First-principles data

Hf2Zr2S5Te3 (space group #1), neutral Te monovacancy (V_Te) (site 3 of 3), 24 atoms per supercell, pure elements as reference / LDA (remark: doubtful: it includes the strain energy of another functional's geometry) / defect formation energy 3.03 eV
InAlAs2 (space group #38) / WC / density of states within about 0.4 eV of the Fermi level 0.342 states/eV per atom
Mo2CrRuN4 (space group P3m1) / r²SCAN / lattice constant a 2.806 Å / lattice constant c 11.10 Å / density 8.799 g/cm³ / mean distance to the nearest neighbour 2.087 Å / shortest distance between two atoms 2.040 Å
Ti2Ru (space group #123), neutral Ru monovacancy (V_Ru), Ti-rich environment, 24 atoms per supercell / r²SCAN / defect formation energy 1.41 eV
YLuCl6 (space group #225) / r²SCAN / calculated band gap 4.64 eV
triclinic bismuth tantalate / MACE-MPA-0 (machine-learned potential) / energy of formation -2.43 eV/atom
barium trisulfide (100) (space group #41), 3.4 Å slab / HISS / calculated band gap 2.57 eV; vs measured: BaS3 (P-421m): band gap 2.51 eV (nanostructure, diffuse reflectance)
ZrTiSeTe3 (space group #6) / rVV10 / density of states within about 0.4 eV of the Fermi level 0.475 states/eV per atom / shear modulus (Hill average) 18.90 GPa / Young's modulus (Hill average) 47.15 GPa / Poisson's ratio (Hill average) 0.247
MgPt3O8 (space group #166), neutral Cu interstitial defect (Cu_i), 48-atom simulation cell / r2SCAN+D3(BJ) (remark: doubtful) / net spin moment of the cell 0.998 μB / largest spin moment on one atom 0.426 μB
Ca2Mg3InZn8 (space group #115) / PET-MAD-S 1.6 (machine-learned potential) / energy of formation -0.23 eV/atom
Cu2AlBS4 (100) (space group #82), 5.1 Å slab / r2SCAN+rVV10 (remark: doubtful: the cells may differ in a second way, such as a distortion that only some of them made, so their differences needn't come from the stated change) / electron affinity 4.20 eV
Ti4Pt3NiGe4 (space group #38), P dopant on a Ge site (P_Ge) (next to 4 Pt), 1 out of 8 / PET-MAD-S 1.6 (machine-learned potential) / substitution energy -0.23 eV
Sr8Ta4PN11 (space group #5) / HSE06 / calculated widest gap near the Fermi level 3.014 eV / calculated gap between filled and empty levels 3.014 eV
Co3N (space group P6322), Sb substituting for Co, 1 in 18 / r²SCAN (remark: doubtful) / substitution energy 1.87 eV
silicon (100) (space group #12), 12.0-Å-thick slab passivated with hydrogen / r²SCAN / ionization energy 4.84 eV
BaIr4Si4 (001) (space group #87), 8.2 Å slab / r²SCAN / surface energy 1.65 J/m2
La2Ag3InAl4 (space group #115) / r²SCAN / density of states within about 0.4 eV of the Fermi level 0.427 states/eV per atom
Zr4AsSe2S3 (space group #12) / LDA (remark: doubtful: it includes the strain energy of another functional's geometry) / energy of formation -1.56 eV/atom
Sc2Al (space group P63/mmc), Ga substituting for Al, 1 in 12 / PBEsol / substitution energy -0.49 eV
NbRu6Al5 (space group #12), Sn dopant on an Al site (Sn_Al) (site 3 of 3), 1 out of 10 / r²SCAN / lattice constant a 7.435 Å / lattice constant b 12.85 Å / lattice constant c 4.296 Å / mean distance from the doped site to its 8 nearest neighbours 2.672 Å / change in volume per atom 1.860 %
InSb2Te4 (space group #166), freestanding sheet, 2 ML / HSE03 / density of states within about 0.2 eV of the Fermi level 0.402 states/eV per atom
Ni5GaSe2 (space group #139) / HISS / density of states within about 0.2 eV of the Fermi level 0.307 states/eV per atom
Cu2InAlO4 (space group #51), neutral Cu antisite on the In site (Cu_In), 32 atoms per supercell, pure elements as reference / HSE06 (remark: doubtful: it includes the strain energy of another functional's geometry) / defect formation energy 2.91 eV
W6PCl17 (space group #44), neutral W monovacancy (V_W) (8-fold site), 24-atom simulation cell / r2SCAN+D3(BJ) (remark: doubtful) / largest spin moment on one atom 0.397 μB